Task: estimate the MACE-MPA-0 (machine-learned potential) result for ordered InP$_{0.8}$Sb$_{0.2}$ in R3m.
Answer: volume 28.4 Å³ per atom

Task: estimate the LDA result for Ag2TeCl6 in R-3.
Answer: calculated band gap 2.32 eV

Q: What does PET-OMat-S (machine-learned potential) give for ordered In$_{0.4}$Ga$_{0.6}$As$_{0.2}$Sb$_{0.8}$ in Imm2?
A: The shear modulus (Hill average) is 23.48 GPa, the Young's modulus (Hill average) is 59.41 GPa, the Poisson's ratio (Hill average) is 0.265, the Vickers hardness (empirical estimate) is 3.546 GPa, the longitudinal speed of sound in a polycrystal is 3.714 km/s and the transverse speed of sound in a polycrystal is 2.100 km/s.

Task: estimate the r²SCAN result for W$_{2}$IrNi in Pmmm.
Answer: density 18.24 g/cm³, mean distance to the nearest neighbour 2.638 Å, lattice constant a 2.725 Å, lattice constant b 3.875 Å, lattice constant c 5.335 Å and mean distance from the Ni site to its 12 nearest neighbours 2.701 Å

Q: What does HSE06 give for La$_{6}$Te$_{4}$SO in C2/m?
A: The density of states within about 0.4 eV of the Fermi level is 0.448 states/eV per atom.

Task: estimate the HISS result for FeAu$_{3}$ in I4/mmm (remark: without LO-TO splitting).
Answer: highest zone-center phonon 161 cm⁻¹

Q: What does GGA-PBEsol give for Si$_{3}$CSn$_{2}$ in Imm2 (-0.75% biaxial strain parallel to (100))?
A: The calculated band gap is 0.00 eV.

Task: estimate the PET-OMAD-S (machine-learned potential) result for Cs$_{2}$GeCl$_{2}$I$_{2}$ in I4/mmm.
Answer: volume 37.3 Å³ per atom

Q: What does TASK give for ordered Y$_{2}$Se$_{0.5}$S$_{1.5}$Te in C2?
A: The hole mass (harmonic mean over directions) is 0.508 m_e.

Q: What does GGA-PBEsol give for ordered Ta$_{4}$Al$_{0.5}$Ga$_{0.5}$Ge in P422 (+2.4% biaxial strain parallel to (001))?
A: The lowest optical phonon at the zone centre (negative if imaginary) is 86.83 cm⁻¹.

Q: What does OFR2 give for Ta$_{4}$TiN$_{5}$ in P-6m2?
A: The volume is 10.6 Å³ per atom.

In experiments on YVO4 (I41/amd), the highest zone-centre phonon is 891 cm⁻¹ (powder, FT-Raman).
Q: What does MACE-MPA-0+D3(BJ) (machine-learned potential) give for YVO4 in I41/amd (remark: without LO-TO splitting)?
A: The highest zone-center phonon is 881 cm⁻¹.

Q: What does GGA-PBEsol give for Ga5P4Sb in Imm2?
A: The longitudinal speed of sound in a polycrystal is 5.514 km/s, the transverse speed of sound in a polycrystal is 3.216 km/s and the elastic Debye temperature is 381.6 K.

Q: What does r²SCAN give for ordered Sr$_{0.5}$Ca$_{0.5}$O in I4$_{1}$/amd (+3% axial strain along [110] at fixed cross-section)?
A: The lowest optical phonon at the zone centre (negative if imaginary) is 128.6 cm⁻¹, the mean electronic relative permittivity is 3.515 and the long-wavelength refractive index (mean over directions) is 1.875.

Task: estimate the GGA-PBEsol result for FrCs3CuBr3 in Amm2.
Answer: electron effective mass 0.56 electron masses

Q: What does r²SCAN give for ordered MgHf$_{0.5}$Ti$_{0.5}$N$_{2}$ in P2/m ([001] axis strained uniaxially by +1.5%)?
A: The energy relative to the unstrained cell is 3.131 meV/atom and the uniaxial stress, positive in tension is 6.512 GPa.

Task: estimate the GGA-PBEsol result for ordered Sn$_{0.25}$Si$_{0.75}$ in P-4m2 (P = 0.5 GPa) (remark: without LO-TO splitting).
Answer: highest zone-center phonon 459 cm⁻¹

Experimentally, unstrained ZrS (P4/nmm) has a volume of 19.88 Å³/atom (diffraction).
Task: estimate the r²SCAN result for ZrS in P4/nmm (-1.6% biaxial strain parallel to (110)).
Answer: volume 17.5 Å³ per atom

Q: What does rSCAN give for WB in I4$_{1}$/amd (at the lattice parameters of VB)?
A: The density of states within about 0.2 eV of the Fermi level is 0.232 states/eV per atom.

Q: What does HSE06 give for ordered TiPtGe$_{0.5}$Si$_{0.5}$ in R3m?
A: The calculated smallest direct gap is 2.050 eV.

Q: What does HISS give for Ti₃AuN in Pm3̄m (under biaxial strain of +3% in the (001) plane)?
A: The calculated band gap is 0.00 eV.

Q: What does MACE-MPA-0 (machine-learned potential) give for CaGa$_{2}$Sb$_{2}$O$_{7}$ in R32 (remark: without LO-TO splitting)?
A: The highest zone-center phonon is 810 cm⁻¹.

Q: What does HSE06 give for GdCo3Pt2 in P6/mmm?
A: The volume is 16.8 Å³ per atom.

Q: What does r²SCAN give for Ta2ZrTiN4 in Cmmm (remark: doubtful: the k-mesh, or the interpolation on it, may be too coarse)?
A: The density of states within about 0.2 eV of the Fermi level is 0.379 states/eV per atom.

Task: estimate the r²SCAN result for Ti₂NbGeSi₅ in C2, no. 5.
Answer: formation energy -0.49 eV per atom

Q: What does HSE06 give for WRu$_{3}$ in P4/mmm (remark: without LO-TO splitting)?
A: The highest zone-center phonon is 217 cm⁻¹.

Q: What does PET-OMat-S (machine-learned potential) give for ordered SrHgP$_{0.5}$As$_{0.5}$ in P-6m2 (remark: without LO-TO splitting)?
A: The highest zone-center phonon is 143 cm⁻¹.

When ZnAs (Pbca) is measured, the band gap is 0.9 eV (diffuse reflectance).
Q: What does r²SCAN give for ZnAs in Pbca?
A: The calculated band gap is 0.62 eV.

Measurements on Fe (Im-3m) find a Poisson's ratio of 0.291 (treated as isotropic solid), a longitudinal speed of sound of 5.97 km/s (polycrystal, 300 K, inelastic X-ray scattering) and a transverse speed of sound of 3240 m/s (293 K). Measurements on Fe (α, Im-3m) find a Debye temperature of 460 K (calorimetric, specific heat).
Task: estimate the GGA-PBEsol result for Fe in Fm-3m (remark: doubtful).
Answer: elastic constant C44 277.7 GPa, Poisson's ratio (Hill average) 0.246, longitudinal speed of sound in a polycrystal 7.868 km/s, transverse speed of sound in a polycrystal 4.567 km/s and elastic Debye temperature 703.5 K

Task: estimate the r²SCAN+D4 result for Zn2GaAl3O8 in R-3m (-1.2% biaxial strain in the (0001) plane).
Answer: energy relative to the unstrained cell 3.839 meV/atom and mean in-plane stress, positive in tension -5.442 GPa

Q: What does MS1 give for ordered AlP$_{0.5}$Sb$_{0.5}$ in R3m?
A: The volume is 25.0 Å³ per atom.

Q: What does HSE06 give for ordered SnS$_{1.75}$Se$_{0.25}$ in R3m (P = 4.5 GPa)?
A: The calculated smallest direct gap is 1.652 eV.